Computed values

Within AM05, Ga replacing In (site 2 of 3) in orthorhombic Cu4In3Sn (Pmm2) (1 in every 12 substituted) is found to have an average DOS within approximately ±0.4 eV of the Fermi level of 0.301 states/eV per atom. A neutral Sn-site vacancy (site 1 of 2) in rhombohedral MgFeSn2O6 (R3) (40-atom host supercell) was studied in DFT-r2SCAN, where its average DOS within approximately ±0.4 eV of the Fermi level equals 0.002 states/eV per atom, its total spin magnetic moment of the cell equals 20 Bohr magnetons and its max. atomic spin moment ms equals 4.038 Bohr magnetons. a tetragonal MgZr2As2(101) slab (P4/mbm) (12.8 Å thick film) was studied in DFT-HSE06, where its average DOS within approximately ±0.2 eV of the Fermi level equals 0.299 states/eV per atom. Within DFT-r2SCAN, a hexagonal BaMo3Te3(0001) slab (P63/m) (4.6 Å thick film) is found to have a mean NN distance of 2.745 Å, a slab thickness between the outermost nuclei of 2.736 Å and a closest atom–atom distance of 2.462 Å. Within WC, monoclinic Bi2OS2 (C2/m) is found to have a theoretical E_gap of 0.91 eV. In the lab, Bi2OS2 (tetragonal layered, CeOBiS2 type, P4/nmm) shows a band gap of 0.99 eV (powder, diffuse reflectance). The (110) surface of SrSn4 (Cmcm) (13.7 Å film) was studied in DFT-r2SCAN, where its surface energy per unit area equals 0.47 J m⁻². Within DFT-r2SCAN, a hexagonal SrLa2Cu6(10-10) slab (P6/mmm) (6.4 Å thick film) is found to have an E_vac − EF of 3.26 eV. A neutral interstitial H atom in rhombohedral CsRb2Ag3Bi2 (R-3m) (32-atom host supercell) was studied in DFT-r2SCAN, where its maximum host-atom displacement equals 0.197 Å. The (10-10) surface of Hf3Rh2NiGa3 (P-62m) (12.3 Å film) was studied in DFT-PBEsol, where its average DOS within approximately ±0.2 eV of the Fermi level equals 0.636 states/eV per atom. Within DFT-r2SCAN, O replacing N (site 6 of 6) in monoclinic In5GaN6 (Cm) (8.33% O-doped) is found to have an a of 12.88 Å, a b lattice parameter of 3.500 Å, a cell length c of 8.269 Å, a ⟨dNN⟩ (dopant site, 4-fold coordination) of 2.203 Å and a relative change in volume per atom of 1.155 %. Within PET-OMat-S (machine-learned potential), Zr4GeSi (P4/mcc) is found to have an average volume per atom of 19.8 Å³ per atom. rhombohedral Rh2Ni3 (R-3m) was studied in DFT-HSE06, where its magnetic moment equals 0.76 Bohr magnetons per atom. The (110) surface of Al2GeS (I-42d) (3.9 Å film) was studied in EV93, where its conduction band minimum below the vacuum level equals 3.27 eV. A (110) slab of W2IrRh (roughly 8 angstroms thick) was studied in HSEsol, where its theoretical E_gap equals 0.00 eV. A neutral Pt-on-Nb antisite defect in tetragonal NbPt6Sn (P4/mmm) (32-atom host supercell) was studied in r²SCAN+SOC, where its average DOS within approximately ±0.4 eV of the Fermi level equals 0.504 states/eV per atom. Within DFT-r2SCAN, a tetragonal YSc2ZrSb2(100) slab (I4mm) (6.2 Å thick film) is found to have a theoretical E_gap of 0.00 eV. A neutral Se-site vacancy (site 3 of 3) in a sheet of ordered HfPtS1.5Se2.5 (36-atom host supercell) was studied in DFT-HSE06 (remark: doubtful), where its conduction band minimum below the vacuum level equals 5.44 eV. Sn replacing Bi in triclinic CoBiAsO5 (P-1) (1 in every 4 substituted) was studied in DFT-HSE06, where its substitution energy equals 0.52 eV. a tetragonal HfNbTi3C5(110) slab (I4mm) (6.6 Å thick film) was studied in r²SCAN+D3(BJ)-ATM+SOC, where its E_vac − EF equals 3.91 eV. orthorhombic La6Rh11PtGa3As9 (C222) was studied in optB88-vdW, where its average DOS within approximately ±0.4 eV of the Fermi level equals 0.681 states/eV per atom. Within WC, a neutral H interstitial in FeCo2PtN (P4/mmm) (30-atom cell, from the pure elements) (remark: doubtful: it includes the strain energy of another functional's geometry) is found to have an E_form of -0.11 eV. The (11-20) surface of BaMgCu2 (P63/mmc) (9.0 Å film) was studied in SOGGA, where its average DOS within approximately ±0.2 eV of the Fermi level equals 0.587 states/eV per atom. Within DFT (LDA), Ir replacing Fe in epsilon-iron monosilicide (P213) (1 in every 16 substituted) (remark: doubtful: it includes the strain energy of another functional's geometry) is found to have a substitution energy of 0.98 eV. Mg2YAg (Imm2) was studied in DFT-r2SCAN, where its a equals 5.009 Å, its b lattice parameter equals 5.014 Å, its cell length c equals 7.084 Å, its crystallographic density Dx equals 4.580 g/cm^3, its mean NN distance equals 3.067 Å and its mean bond length at the Mg site for 8-fold coordination equals 3.068 Å. Within DFT-HSE06, Lu replacing Sr in tetragonal STO (1 in every 8 substituted) (remark: doubtful: the moment doesn't fit the electron count, so bands are partly filled on this k-mesh) is found to have a theoretical largest energy gap near the Fermi level of 3.559 eV, a theoretical HOMO-LUMO gap of 0.000 eV, a total spin magnetic moment of the cell of 0.743 Bohr magnetons and a max. atomic spin moment ms of 0.100 Bohr magnetons. Experimentally, SrTiO3 (perovskite, I4/mcm) has a band gap of 3.25 eV (single crystal, 8 K, time-gated photoluminescence). An ultrathin sheet of rhombohedral Bi3S4 (R-3m) (1 monolayer) was studied in MACE-MPA-0 (machine-learned potential) (remark: doubtful: it includes the strain energy of another functional's geometry), where its ΔEf equals -0.30 eV per atom. monoclinic Fe3PdNi6 (P21/m) was studied in DFT-r2SCAN, where its average volume per atom equals 11.4 Å³ per atom. a trigonal ordered Ga0.25Al0.75As0.25Sb0.75(11-20) slab (P3m1) (6.4 Å thick film) was studied in DFT-r2SCAN, where its mean NN distance equals 2.570 Å, its slab thickness between the outermost nuclei equals 4.849 Å and its closest atom–atom distance equals 2.412 Å. a trigonal FeCoNi2(11-20) slab (P-3m1) (6.2 Å thick film) was studied in DFT-HSE06, where its theoretical E_gap equals 0.00 eV. α-La2W2O9 was studied in r²SCAN+D3(BJ), where its ΔEf equals -3.05 eV per atom. In experiments on La2W2O9 (P-1), the formation enthalpy is -3707 kJ/mol, or -2.955 eV/atom. The (100) surface of KTlS (P21/m) (22.2 Å film) was studied in DFT-HSE06, where its VBM depth below vacuum equals 3.71 eV. Ta replacing Y (14-fold site) in hexagonal Y5Ir3 (P63/mcm) (1 in every 20 substituted) was studied in DFT-r2SCAN, where its substitution energy equals 0.91 eV.